CuAgZnSnS4 (P21) / revM06 / calculated E_gap: 2.6 eV [experiment: CuAgZnSnS4 (phase not stated): band gap = 1.4 eV]
Nb6WRh(100) slab (I4/mmm, No. 139), 4.6 Å thick / rev-vdW-DF2 / density of states within about 0.2 eV of the Fermi energy: 1.314 states/eV per atom
YZr3N4 (Cmmm, No. 65), neutral H in an interstitial position (H_i), 32-atom supercell, referenced to the pure elements / BEEF-vdW (remark: doubtful: it includes the strain energy of another functional's geometry) / formation energy E_f: 1.4 eV
HfTaVC2 (R3m, No. 160), neutral Hf vacancy (Vac_Hf), 35-atom supercell, referenced to the pure elements / r2SCAN meta-GGA / formation energy E_f: 5.3 eV
CuMoO4 (Cmcm, No. 63) / r2SCAN+rVV10 / calculated E_gap: 0.8 eV
ZrCoGa2(001) slab (Cmcm, No. 63), 9.5 Å thick / DFT (PBEsol) / calculated E_gap: 0.0 eV
Sn4As3S (Cmmm, No. 65), Pb-for-Sn substitution (Pb_Sn) (next to 5 As and 1 S), 1/16 substitution / r2SCAN meta-GGA / unit cell dimension a: 8.138 Å / c-axis length: 4.057 Å / average distance from the dopant site to its 6 nearest neighbors: 2.971 Å
Zn2Ga3Al6 (R-3m, No. 166), neutral Zn vacancy (V_Zn), 44-atom supercell, referenced to the pure elements / PET-MAD-S 1.6 (machine-learned potential) / formation energy E_f: 0.5 eV
WHg2TlF6 (Immm, No. 71), S-for-F substitution (S_F) (site 1 of 2), 1/18 substitution / HSE06 hybrid DFT / density of states within about 0.4 eV of the Fermi energy: 0.332 states/eV per atom
ZrTa2SiC4 (P3m1, No. 156) / HISS / density of states within about 0.4 eV of the Fermi energy: 0.350 states/eV per atom
NbVMo6 (P4/mmm, No. 123) / AM05 / density of states within about 0.4 eV of the Fermi energy: 0.554 states/eV per atom
Ca3NTe (R-3m, No. 166), Br-for-Te substitution (Br_Te), 1/7 substitution / r2SCAN meta-GGA (remark: doubtful: the result may have an error that comes from the set-up or the analysis) / average distance from the dopant site to its 12 nearest neighbors: 3.393 Å
Sn3Ge2Si7 (P3m1, No. 156), C-for-Si substitution (C_Si) (site 7 of 7), 1/21 substitution / r2SCAN+SOC (remark: doubtful: it includes the strain energy of another functional's geometry) / ΔE_sub: 1.1 eV
Ga2AlBP4 (P3m1, No. 156), S-for-P substitution (S_P) (next to 1 Al and 3 Ga), 1/16 substitution / HSE06 hybrid DFT / calculated energy of the lowest unoccupied state relative to the highest occupied state: 0.000 eV
BaScAs(101) slab (P4/nmm, No. 129), 4.0 Å thick / BEEF-vdW (remark: doubtful: it includes the strain energy of another functional's geometry) / γ_surf: 0.6 J m-2
Li3BiO4 (P2/c, No. 13), neutral Li vacancy (V_Li) (site 2 of 3), 32 atoms per supercell / r2SCAN meta-GGA / net μ_spin per cell: 1 Bohr magnetons / largest local magnetic moment (spin contribution): 0.189 Bohr magnetons
Y2PtAl (P4/mmm, No. 123), neutral antisite Pt on the Al sublattice (Pt_Al), 32-atom supercell, referenced to the pure elements / r2SCAN+SOC (remark: doubtful: it includes the strain energy of another functional's geometry) / formation energy E_f: -1.4 eV
rock-salt PbSe, Ni-for-Pb substitution (Ni_Pb), 1/16 substitution / DFT (PBEsol) (remark: doubtful: the moment doesn't fit the electron count, so bands are partly filled on this k-mesh) / net μ_spin per cell: 1.498 Bohr magnetons / largest local magnetic moment (spin contribution): 0.857 Bohr magnetons
HfPdGa (P-62c, No. 190), In-for-Pd substitution (In_Pd) (10-fold site), 1/12 substitution / r2SCAN+rVV10 / density of states within about 0.4 eV of the Fermi energy: 0.351 states/eV per atom
delafossite ScAgO2, S-for-O substitution (S_O), 1/26 substitution / TM / calculated widest gap in the density of states around E_F: 2.175 eV / calculated energy of the lowest unoccupied state relative to the highest occupied state: 2.175 eV [experiment: undoped ScAgO2 (R-3m): optical gap = 3.8 eV (powder, diffuse reflectance)]
YNi2Al2(100) slab (I4/mmm, No. 139), 3.9 Å thick / HSE06 hybrid DFT (remark: doubtful: it includes the strain energy of another functional's geometry) / γ_surf: 1.7 J m-2
Mg2Ta2O7(010) slab (P-1, No. 2), 10.3 Å thick / HSE06 hybrid DFT / ionization potential (IP): 7.8 eV
UNi4Zn (F-43m), neutral U vacancy, 24-atom cell / rMS-RPBEl / density of states within about 0.4 eV of the Fermi energy: 1.032 states/eV per atom
Fe5Co6Ga (Immm, No. 71), neutral antisite Fe on the Co sublattice (Fe_Co) (next to 6 Co, 6 Fe and 2 Ga), 24 atoms per supercell / DFT (PBEsol) / density of states within about 0.4 eV of the Fermi energy: 0.699 states/eV per atom / spin polarisation of the electronic states near the Fermi level: -46.17 % / net μ_spin per cell: 46.45 Bohr magnetons / largest local magnetic moment (spin contribution): 2.794 Bohr magnetons